crystal	space group	case	lab value	theory	B0 [GPa]
Pd₃Fe	Pm-3m	lattice parameters set to Ni₃Fe values	Pd3Fe (atomically ordered cubic (Cu3Au type), Pm-3m): bulk modulus = 188 GPa (single crystal, high-pressure single-crystal neutron diffraction)	EAM (force field)	501